Calculated properties

Crystal	Space group	experimental value	Theory	Remark	Formation enthalpy [eV/atom]
Al2Ru	I4/mmm	-	hybrid DFT (HSE06)	doubtful: it includes the strain energy of another functional's geometry	-0.89
As4HgSc4Se	R3m	-	DFT (PBEsol)	-	-0.72
ordered In0.75Al0.25As0.5Sb0.25P0.25	Cm	-	mBEEF	-	-0.33
ZnAt2	P42/nmc	-	DFT (LDA)	-	-0.56
CoMgNi3Sc	R3m	-	vdW-DF2	doubtful: it includes the strain energy of another functional's geometry	-0.35
AuLu3Ni2	P4/mmm	-	BEEF-vdW	-	-0.57
Ti2Ga	P-62m	Ti2Ga (P63/mmc): formation enthalpy = -117 kJ/mol (give or take 0.015, by high-temperature direct synthesis calorimetry)	optPBE-vdW	-	-0.26
Cu7Rh	Fm-3m	-	DFT (r2SCAN)	-	0.00
ordered YAl0.5In0.5O3	Cm	-	MACE-MPA-0 (machine-learned potential)	-	-3.06
BiNaS2	R-3m	-	DFT (r2SCAN)	-	-0.64
N6Zn	C2	N6Zn (phase not stated): formation enthalpy = 52 kcal/mol (298.15 K)	PET-OMat-S (machine-learned potential)	-	0.29
Ag2SnTe3	Cmc21	-	DFT (LDA)	-	-0.04